- NbTa2W5 (space group Pm): HSE06 volume per atom 16.4 Å^3/atom
- Pt$_4$S$_5$Te$_3$ (space group Pm): r2SCAN+D3(BJ) volume per atom 20.8 Å^3/atom
- BeCd$_4$S$_5$ (space group R3m): r²SCAN directional harmonic mean hole mass ⟨1/m$_h$*⟩⁻¹ 0.443 mₑ
- Rh$_4$Ir$_2$In$_2$BC (space group I4/mmm): GGA-PBEsol bulk modulus 243 GPa
- MgZrRhIn (space group F$\bar{4}$3m): LDA bulk modulus 139 GPa
- S$_2$As$_2$O$_9$ (space group P2$_1$/c), pressurized to 1.5 GPa: LMBJ effective mass of electrons 1.81 mₑ
- Hf$_2$Zr$_2$SSe$_7$ (space group P3m1), with the lattice vectors of Hf$_2$Ti$_2$SSe$_7$: HSE06 (remark: doubtful) calculated min. direct gap 1.584 eV
- Mo2S2SeTe, sheet, +1.6% biaxial strain in its plane: HSE12s (remark: doubtful) ionization energy 6.14 eV
- PdIn$_2$Br$_4$Cl$_2$ (space group I4/mmm): PET-OMAD-S (machine-learned potential) heat of formation -0.61 eV atom⁻¹
- Cu2TeBr6 (space group R-3): TM (remark: doubtful: it includes the strain energy of another functional's geometry) heat of formation -0.43 eV atom⁻¹
- Ba$_2$Ca$_4$Si$_3$GeO$_{14}$ (space group Pm): MACE-MPA-0 (machine-learned potential) volume per atom 16.3 Å^3/atom
- B$_3$Al$_5$As$_3$P$_5$ (space group R3m): PET-MAD-S 1.6 (machine-learned potential) elastic constant C$_{44}$ 52.89 GPa, Poisson's ratio (Voigt–Reuss–Hill average) 0.236, calculated Vickers hardness (empirical relation) 8.977 GPa, polycrystalline longitudinal elastic wave velocity v$_l$ 7.374 km s⁻¹, speed of sound (shear waves, polycrystal) 4.337 km s⁻¹, Debye temperature from elastic wave velocities 546.5 K
- CI$_2$Se$_4$ (space group Pna2$_1$): rVV10 (remark: doubtful: it relaxed to a cell whose proportions differ from the given one's by over 8%) effective mass of electrons 0.44 mₑ
- Pd$_2$Si$_5$GeP$_4$ (space group P1), under uniaxial strain of -1.5% in the [010] direction: r²SCAN calculated E$_g$ 0.17 eV
- CrO (space group P4$_2$/mmc): TASK (remark: doubtful) effective mass of electrons 1.02 mₑ
- InB$_6$N$_4$P$_3$ (space group Imm2): GGA-PBEsol D(E) averaged from about 0.4 eV below to about 0.4 eV above E$_F$ 0.086 states/eV per atom
- V2Au (space group C2/m): SevenNet-0 (machine-learned potential) heat of formation -0.08 eV atom⁻¹
- TaW$_2$ (space group P6$_3$/mmc): HSE06 D(E) averaged from about 0.4 eV below to about 0.4 eV above E$_F$ 0.552 states/eV per atom
- PbZrO$_3$ (space group Amm2), under uniaxial strain of +0.75% in the [001] direction: HSE06 volume per atom 14.6 Å^3/atom; vs experimental value: unstrained PbZrO3 (Amm2): volume = 14.36 Å³/atom (diffraction)
- TaPd$_7$ (space group I4/mmm): TM D(E) averaged from about 0.2 eV below to about 0.2 eV above E$_F$ 0.450 states/eV per atom
- Cu2ZnGeS4 (space group Ama2): r²SCAN D(E) averaged from about 0.4 eV below to about 0.4 eV above E$_F$ 0.301 states/eV per atom
- C$_4$H$_{10}$Br$_2$CuN$_{10}$ (space group P$\bar{1}$), pressurized to 4 GPa: r2SCAN+D3(BJ) (remark: doubtful) effective mass of electrons 4.78 mₑ
- Bi$_8$Te$_3$ (space group R$\bar{3}$m), pressurized to 6 GPa: BEEF-vdW calculated E$_g$ 0.00 eV
- CSe$_2$ (space group Pbcn), pressurized to 6 GPa: LDA volume per atom 20.1 Å^3/atom